## (Se4)(SO3F)2 [C2/m]
G0W0 with the Bethe-Salpeter equation (from r2SCAN) results
computed Eg^opt (G0W0+BSE): 1.85 eV
lowest direct excitonic transition energy from G₀W₀ and the Bethe–Salpeter equation: 1.85 eV
computed excitonic binding energy entering the optical bandgap: 0.74 eV

## SbAs7Cl20 [P1, no. 1]
G0W0 with the Bethe-Salpeter equation (from r2SCAN) results
computed Eg^opt (G0W0+BSE): 2.23 eV
lowest direct excitonic transition energy from G₀W₀ and the Bethe–Salpeter equation: 2.23 eV
computed excitonic binding energy entering the optical bandgap: 1.31 eV

## (S2)(AsCl3) [P-1]
G0W0 with the Bethe-Salpeter equation (from r2SCAN) results
computed Eg^opt (G0W0+BSE): 0.86 eV
lowest direct excitonic transition energy from G₀W₀ and the Bethe–Salpeter equation: 0.90 eV
computed excitonic binding energy entering the optical bandgap: 1.77 eV

## ordered Cd0.5Zn0.5Se [P-4m2, no. 115]
G0W0 with the Wannier-Mott model (from r2SCAN) results
remark: with the binding by the Wannier-Mott model
computed Eg^opt (G0W0+BSE): 2.02 eV
lowest direct excitonic transition energy from G₀W₀ and the Bethe–Salpeter equation: 2.02 eV
lab value: Cd0.5Zn0.5Se (alloy, F-43m): band gap 2.1 eV (experimental value quoted from Adachi's 2009 compilation)

## Tl2Ta3NbO11 [C2/c]
G0W0 with the Wannier-Mott model (from r2SCAN) results
remark: with the binding by the Wannier-Mott model
computed Eg^opt (G0W0+BSE): 3.32 eV
lowest direct excitonic transition energy from G₀W₀ and the Bethe–Salpeter equation: 3.40 eV

## ordered Mg0.5Hg0.5S [R-3m, no. 166]
G0W0 with the Bethe-Salpeter equation (from r2SCAN) results
remark: estimated for the indirect exciton, with the direct one at 3.28 eV
computed Eg^opt (G0W0+BSE): 2.76 eV

## aluminum nitride (AlN) [F-43m, no. 216]
G0W0 with the Bethe-Salpeter equation (from r2SCAN) results
remark: estimated for the indirect exciton, with the direct one at 6.10 eV
computed Eg^opt (G0W0+BSE): 5.13 eV
lab value: band gap 5.34 eV (zinc blende, indirect)